mixed-valence perovskite AuCsI<sub>3</sub> by SCAN → formation energy -0.84 eV/atom
kyawthuite (bismuth antimonate) in #15 by revPBE → static dielectric constant 20.2 [measured: static permittivity 20.1 (powder, dielectric measurement at 1 MHz)]
cubic iron monogermanide by optB86b-vdW → spin moment of Fe 1.13 μB [measured: ordered moment 1 μB (for Fe)]
CoB in Pnma by DFT (PBEsol) → magnetic moment 0.00 μB/atom